Computed values

With DFT (r2SCAN), we obtain for YMnCo3B (space group P6/mmm) a maximum local magnetic moment of 3.42 μ_B, a magnetic polarization J of 0.00 T, an unsigned degree of spin polarisation at EF of 0.00 % and a magnetic energy difference ΔE = E_other − EFM (lowest-energy other order) of -15 meV per magnetic atom.
Calculations on Al5 Mn2 (space group No. 194) with DFT (r2SCAN) yield a maximum local magnetic moment of 2.51 μ_B, a magnetic polarization J of 0.00 T, an unsigned degree of spin polarisation at EF of 0.00 % and a magnetic energy difference ΔE = E_other − EFM (lowest-energy other order) of -33 meV per magnetic atom.
With r2SCAN+U, we obtain for Cu16 Fe1 O32 Y7 (space group No. 5) (remark: the magnetic order is undecided) a maximum local magnetic moment of 4.05 μ_B, a magnetic polarization J of 0.06 T and a magnetic energy difference ΔE = E_other − EFM (lowest-energy other order) of -22 meV per magnetic atom.
With DFT (r2SCAN), we obtain for hexagonal PuAl3 a maximum local magnetic moment of 4.94 μ_B, a magnetic polarization J of 0.00 T, an unsigned degree of spin polarisation at EF of 0.00 % and a magnetic energy difference ΔE = E_other − EFM (lowest-energy other order) of -149 meV per magnetic atom.
With r2SCAN+rVV10, we obtain for hexagonal elpasolite Cs2NaCrF6 (remark: the magnetic order is undecided) a maximum local magnetic moment of 2.40 μ_B, a magnetic polarization J of 0.21 T and a magnetic energy difference ΔE = E_other − EFM (lowest-energy other order) of 0.0 meV per magnetic atom.
Calculations on La1 O3 Pt1 (space group No. 57) with DFT (r2SCAN) yield a maximum local magnetic moment of 0.40 μ_B, a magnetic polarization J of 0.00 T and a magnetic energy difference ΔE = E_other − EFM (lowest-energy other order) of -5 meV per magnetic atom.
With DFT (r2SCAN), we obtain for Al6 Fe1 Rh5 (space group No. 71) a maximum local magnetic moment of 0.51 μ_B, a magnetic polarization J of 0.00 T, an unsigned degree of spin polarisation at EF of 0.00 % and a magnetic energy difference ΔE = E_other − EFM (lowest-energy other order) of -8 meV per magnetic atom.
Calculations on Pb1 Ti4 (space group No. 87) with DFT (r2SCAN) yield a maximum local magnetic moment of 0.76 μ_B, a magnetic polarization J of 0.00 T, an unsigned degree of spin polarisation at EF of 0.00 % and a magnetic energy difference ΔE = E_other − EFM (lowest-energy other order) of -40 meV per magnetic atom.
With DFT (r2SCAN), we obtain for ThFe3Al2 (space group P6/mmm) a maximum local magnetic moment of 2.60 μ_B, a magnetic polarization J of 0.00 T, an unsigned degree of spin polarisation at EF of 0.00 % and a magnetic energy difference ΔE = E_other − EFM (lowest-energy other order) of -75 meV per magnetic atom.
With r2SCAN+rVV10, we obtain for spinel ZnFe2O4 a maximum local magnetic moment of 3.89 μ_B, a magnetic polarization J of 0.00 T and a magnetic energy difference ΔE = E_other − EFM (lowest-energy other order) of -37 meV per magnetic atom. When it is measured, the ordered moment is 4 μB (for Fe, 4.2 K). When ZnFe2O4 (spinel, Fd-3m) is measured, the saturation magnetisation is 0.319 T (film, nanostructure, sputtered, annealed 200 C in air, nanocrystalline, cation-disordered, field in plane).
With DFT (r2SCAN), we obtain for In2 Tm13 (space group No. 2) (remark: 4f moments left out; the magnetic order is undecided) a maximum local magnetic moment of 0.20 μ_B, a magnetic polarization J of 0.00 T, an unsigned degree of spin polarisation at EF of 0.00 % and a magnetic energy difference ΔE = E_other − EFM (lowest-energy other order) of -3 meV per magnetic atom.
Calculations on GdHI2 (space group P63/mmc) with r2SCAN+rVV10 yield a maximum local magnetic moment of 6.89 μ_B, a magnetic polarization J of 0.00 T and a magnetic energy difference ΔE = E_other − EFM (lowest-energy other order) of -2 meV per magnetic atom.
Calculations on rhombohedral perovskite LaCrO3 with r2SCAN+U yield a maximum local magnetic moment of 2.37 μ_B, a magnetic polarization J of 0.00 T and a magnetic energy difference ΔE = E_other − EFM (lowest-energy other order) of -68 meV per magnetic atom. As measured, LaCrO3 (perovskite, Pnma) has an ordered moment of 2.8 μB (for Cr).
Calculations on Li2BaMg3 (space group P6/mmm) with r2SCAN+rVV10 yield a maximum local magnetic moment of 0.14 μ_B, a magnetic polarization J of 0.05 T and an unsigned degree of spin polarisation at EF of 23 %.
With DFT (r2SCAN), we obtain for BaMn2P2 (space group I4/mmm) a maximum local magnetic moment of 3.70 μ_B and a magnetic polarization J of 0.00 T. In the lab, BaMn2P2 (I4/mmm) shows an ordered moment of 4.2 μB (ThCr2Si2-type tetragonal, powder, for Mn, neutron diffraction).
With DFT (r2SCAN), we obtain for MnRhGe (space group Ima2) a maximum local magnetic moment of 3.93 μ_B, an unsigned degree of spin polarisation at EF of 36 % and a magnetic energy difference ΔE = E_other − EFM (lowest-energy other order) of 51 meV per magnetic atom.